rhombohedral NdOF (R-3m): theory against experiment

Lattice constant a. Calculations give 3.911 Å with GGA-PBEsol. Measurements give 3.95 Å (diffraction) and 3.953 Å (β, rhombohedral).

Lattice constant c. Calculations give 19.48 Å with GGA-PBEsol. Experiment gives 19.7 Å (rhombohedral, hexagonal axes), 19.702 Å (β, rhombohedral) and 19.711 Å (powder X-ray diffraction).

Volume. Calculations give 14.93 Å³/atom with r²SCAN, 14.95 Å³/atom with rev-vdW-DF2, 14.93 Å³/atom with CHGNet 0.3.0+D3(BJ) (machine-learned potential), 14.88 Å³/atom with vdW-DF3-opt2, 14.8 Å³/atom with r2SCAN+rVV10, 15.29 Å³/atom with GGA-PBE, 14.34 Å³/atom with GGA-PBEsol, 15.41 Å³/atom with MACE-MPA-0 (machine-learned potential), 14.92 Å³/atom with optB86b-vdW, 14.93 Å³/atom with PET-OMat-S+D3(BJ) (machine-learned potential) and 15.22 Å³/atom with CHGNet 0.3.0 (machine-learned potential). Experiment gives 14.74 Å³/atom (diffraction).